Within DFT (PBEsol), LuGaAl$_2$O$_6$ (space group Cm, no. 8) is found to have a bulk modulus of 120 GPa. Within r2SCAN+rVV10, In3Sb3Se4Te5 (space group Cm) (remark: doubtful: it includes the strain energy of another functional's geometry) is found to have a formation energy of -0.32 eV per atom. MgZn$_2$O$_3$ (space group Cmc2$_1$, no. 36) (ordering with Cmc21 symmetry, 33% of pairs unlike) was studied in SevenNet-l3i5+D3(BJ) (machine-learned potential), where its formation energy equals -1.87 eV per atom. Within DFT (PBEsol), CdMnSeTe (space group Cm, no. 8) (ε$_{biax}$ = -1.5% in the (001) plane, all other strains zero) is found to have a net magnetic moment of 1.25 μB per atom. Within r2SCAN+rVV10, Ga$_3$Al$_2$N$_5$ (space group R3m, no. 160) (-0.75% biaxial strain parallel to (0001)) is found to have a hole mass (harmonic mean over directions) of 0.578 m_e. Within RPBE, Fe$_2$Ni (space group Fm$\bar{3}$m, no. 225) is found to have a formation energy of 0.51 eV per atom. CdZn$_9$ (space group Amm2, no. 38) (pressure: 10 GPa) was studied in DFT (PBEsol), where its density of states within about 0.2 eV of the Fermi level equals 0.211 states/eV per atom. monoclinic BaBiO3 (space group C2/m) (+1.12% shear strain between [100] and [010]) was studied in PBE+D4, where its density of states within about 0.2 eV of the Fermi level equals 0.044 states/eV per atom, its energy relative to the unstrained cell equals 0.235 meV/atom and its shear stress equals 0.362 GPa. Within CHGNet 0.3.0 (machine-learned potential), Ba$_2$YTaO$_6$ (space group P4/mmm, no. 123) (-1% uniaxial strain parallel to [110]) is found to have a volume of 15.6 Å³ per atom. TiVS2Se2 (space group P3m1) was studied in optB88-vdW, where its density of states within about 0.4 eV of the Fermi level equals 0.443 states/eV per atom, its spin polarisation near the Fermi level equals -10.88 % and its largest spin moment on one atom equals 0.925 μB. Within r2SCAN meta-GGA, MgNi3Mn4O12 (space group Im-3) is found to have a largest spin moment on one atom of 2.770 μB. Na2CO3 (space group P63/mmc) was studied in r2SCAN meta-GGA, where its volume equals 12.0 Å³ per atom. Measurements on Na2CO3 (C2/m) find a volume of 11.56 Å³/atom (295 K, diffraction). Within MACE-MPA-0 (machine-learned potential), NbTi$_3$C$_4$ (space group R$\bar{3}$m, no. 166) (remark: without LO-TO splitting) is found to have a highest zone-center phonon frequency of 708 cm⁻¹. Within DFT (PBEsol), TiSiC$_2$ (space group P6$_3$mc, no. 186) is found to have a density of 3.587 g/cm³, a mean distance to the nearest neighbour of 1.928 Å, a lattice constant a of 3.169 Å, a lattice constant c of 10.64 Å and a mean distance from the Ti site to its 4 nearest neighbours of 2.009 Å. Within PET-OMat-S (machine-learned potential), HfMoC (space group P3m1) is found to have a shear modulus (Hill average) of 82.67 GPa, a Young's modulus (Hill average) of 217.7 GPa, an elastic constant C11 of 360.7 GPa, an elastic constant C12 of 106.4 GPa, an elastic constant C13 of 124.4 GPa and an elastic constant C33 of 348.5 GPa. HfTiO$_4$ (space group R$\bar{3}$m, no. 166) was studied in SevenNet-l3i5 (machine-learned potential), where its volume equals 10.1 Å³ per atom. Within DFT (PBE), SbFeNi2O6 (space group R3) (+2% biaxial strain in the (0001) plane) is found to have a strain normal to the (0001) plane of -2.019 %. Within DFT (PBEsol), a 2D sheet of VSTe (remark: doubtful) is found to have a density of states within about 0.2 eV of the Fermi level of 0.583 states/eV per atom. Within DFT (PBEsol), GeSiCSn (space group Pmm2, no. 25) (pressure: 20 GPa) is found to have a density of states within about 0.2 eV of the Fermi level of 0.218 states/eV per atom and a mean Fermi velocity of 9.220 10⁵ m/s. Within PET-MAD-S 1.6 (machine-learned potential), Mg$_4$SeTe$_3$ (space group P3m1, no. 156) (-1.5% biaxial strain parallel to (0001)) is found to have a volume of 31.2 Å³ per atom. Within DFT (PBE), KAgMnS$_2$ (space group I$\bar{4}$m2, no. 119) (remark: not the ground state) is found to have a mean electron effective mass of 1.83 electron masses. Within DFT (PBEsol), a 2D sheet of MoS$_2$ (uniaxial strain of +0.75% parallel to the shortest primitive vector) is found to have an electron affinity of 4.22 eV. Within DFT (PBE), NiPd (space group R-3m) is found to have a density of states within about 0.2 eV of the Fermi level of 1.629 states/eV per atom, a mean Fermi velocity of 2.816 10⁵ m/s, a spin polarisation near the Fermi level of -77.61 %, a largest spin moment on one atom of 0.803 μB, a Drude plasma energy (mean over directions) of 6.450 eV and a Drude plasma energy (in the basal plane) of 6.416 eV. Within PET-OMAD-S (machine-learned potential), β-Cu2HgI4 (space group I-42m) is found to have a bulk modulus of 18 GPa. Within DFT (PBE), a sheet of ScInTe3 is found to have a lowest optical phonon at the zone centre (negative if imaginary) of 19.31 cm⁻¹. Within HSE06@PBE, SiS$_2$ (space group Ibam, no. 72) (pressure: 8 GPa) is found to have a calculated smallest direct gap of 3.205 eV. Within AM05, AlSc3O6 (space group R3) (-3% uniaxial strain along [0001]) is found to have a calculated band gap of 4.17 eV. GaIn$_2$AsSb$_2$ (space group P3m1, no. 156) was studied in DFT (PBE) (remark: without LO-TO splitting), where its highest zone-center phonon frequency equals 200 cm⁻¹. WMoS$_4$ (space group R3m, no. 160) (+1% uniaxial strain parallel to [11$\bar{2}$0]) was studied in PBE+D3(BJ), where its mean transverse strain equals -0.212 %. Within r2SCAN meta-GGA, MgZn$_2$ (space group C2/c, no. 15) (remark: doubtful) is found to have an energy relative to the P63/mmc structure of 121.2 meV/atom. CoNi3 (space group Cmmm) (+2% biaxial strain in the (001) plane, other dimensions held) was studied in vdW-DF-cx, where its net magnetic moment equals 0.88 μB per atom. When unstrained CoNi3 (Fm-3m) is measured, the saturation moment per atom is 0.9 μB (extrapolated to 0 K and infinite field, magnetic induction). Mg$_5$Se$_4$Te (space group I$\bar{4}$m2, no. 119) was studied in DFT (PBE), where its hole mass (harmonic mean over directions) equals 0.714 m_e.